DFT results

## CdSnO3 (C2/m)
HSE06@PBE results
calculated bandgap: 2.02 eV
expt.: CdSnO3 (Pnma): band gap = 3.0 eV (powder)

## ordered PdGe0.25Si0.75 (Pm)
MACE-MPA-0 (machine-learned potential) results
remark: without LO-TO splitting
top zone-centre optical mode: 313 1/cm

## ordered GaP0.5As0.5 (Cm)
HSE06@PBE results
calculated E_g^dir: 1.974 eV
expt.: GaP0.5As0.5 (alloy, F-43m): smallest direct gap = 2.04 eV (polycrystal, 1e+17 carriers per cm³, 300 K, electroreflectance)

## ordered Mg0.5Zn0.5Te (R3m)
PET-OMAD-S (machine-learned potential) results
atomic volume: 30.6 A^3/atom

## Ca4Sc2Mn2O11 (P4/mmm)
r2SCAN results
remark: not the ground state; doubtful: it includes the strain energy of another functional's geometry
formation energy: -2.90 eV/atom

## CdZnS2 (P3m1), -2.4% uniaxial strain along [0001]
Stillinger-Weber (force field) results
E_strain: 4.751 meV per atom
uniaxial stress (tension positive): -2.900 GPa

## AgMoO3 (Pm-3m)
MACE-MPA-0 (machine-learned potential) results
remark: without LO-TO splitting
top zone-centre optical mode: 441 1/cm

## Ca5CdO6 (Cm)
HSE06 results
calculated E_g^dir: 3.950 eV

## CsCl-type MgPd (Pm-3m)
PBEsol results
ρ: 6.998 g/cc
avg. NN distance r_NN: 2.721 Å
a-axis length: 3.142 Å
average Pd-site bond length (8 nearest neighbors): 2.721 Å
expt.: a = 3.17 Å (B2)

## 8H-ZnS, started as P63mc (form 1)
PET-OMAD-S (machine-learned potential) results
formation energy: -0.83 eV/atom
expt.: ZnS (sphalerite, F-43m): formation enthalpy = -202.9 kJ/mol (298 K)

## ordered In0.5Ga0.5S (P-6m2), +3% biaxial strain in the (0001) plane
r2SCAN+rVV10 results
lowest zone-centre optic mode frequency (negative when imaginary): 28.12 1/cm

## Co3Pt3Ni2 (Pmm2)
PBEsol results
formation energy: -0.06 eV/atom

## Nb3WO8 (P2/m)
PBEsol results
atomic volume: 11.5 A^3/atom

## Ba2LaRuO6 (R-3)
AM05 results
magnetization M: 0.30 μ_B/atom

## Al2InGa3N3Sb3 (P31m)
MACE-MPA-0 (machine-learned potential) results
atomic volume: 20.1 A^3/atom

## CaMgRb2F6 (Fm-3m), +0.5% uniaxial strain along [001]
PBE results
calculated bandgap: 6.75 eV